Simulation summary

Task: estimate the r2SCAN meta-GGA result for CaMgIn (No. 129) (under 4 GPa pressure).
Answer: calculated energy band gap 0.00 eV

Task: estimate the WC result for Ru5TiSi4 (No. 123).
Answer: calculated energy band gap 0.00 eV

Task: estimate the r2SCAN+D3(BJ)-ATM result for ilmenite-type CaSnO3 (uniaxial [11-20] strain of -3%).
Answer: calculated energy band gap 3.88 eV
When unstrained CaSnO3 (R-3) is measured, the band gap is 4.4 eV (powder, optical absorption).

Q: What does HSE06 hybrid DFT give for Cu7Si (Fm-3m) (+0.5% uniaxial strain along [110])?
A: The calculated energy band gap is 0.00 eV.

Task: estimate the DD-RSH-CAM result for CdS (No. 160).
Answer: calculated energy band gap 2.71 eV
Measurements on CdS (wurtzite, zincblende) find a band gap of 2.42 eV (300 K, direct).

Task: estimate the rev-vdW-DF2 result for ZrNiSi (No. 74).
Answer: calculated energy band gap 0.00 eV

Task: estimate the DFT-LDA result for LiTaF6 (Fm-3m).
Answer: calculated energy band gap 6.37 eV

Task: estimate the r2SCAN+D3(BJ) result for 4H-ZnS (+6.75% [1-100]/[11-20] shear strain).
Answer: calculated energy band gap 2.63 eV
As measured, unstrained ZnS (4H, P63mc) has a band gap of 3.85 eV.

Task: estimate the HSEsol result for ZrTiTe4 (No. 10) (+3.6% [010]/[100] shear strain).
Answer: calculated energy band gap 0.00 eV

Task: estimate the HSE06 hybrid DFT result for Ag3SbTe3 (No. 161).
Answer: calculated energy band gap 1.15 eV

Q: What does HSE06 hybrid DFT give for ZrV2C (No. 63)?
A: The calculated energy band gap is 0.00 eV.

Q: What does PBEsol0 give for BaHfPb2O6 (No. 99)?
A: The calculated energy band gap is 2.36 eV.

Q: What does HSE06 hybrid DFT give for Zn3S2Te (No. 119) (uniaxial [001] strain of -1.5%)?
A: The calculated energy band gap is 2.26 eV.

Q: What does HSE06 hybrid DFT give for HfP2 (No. 129)?
A: The calculated energy band gap is 0.00 eV.

Q: What does HSE06 hybrid DFT give for TiTaAuC (No. 160)?
A: The calculated energy band gap is 0.00 eV.

Task: estimate the HSE06 hybrid DFT result for HgSb2S4 (No. 12).
Answer: calculated energy band gap 2.09 eV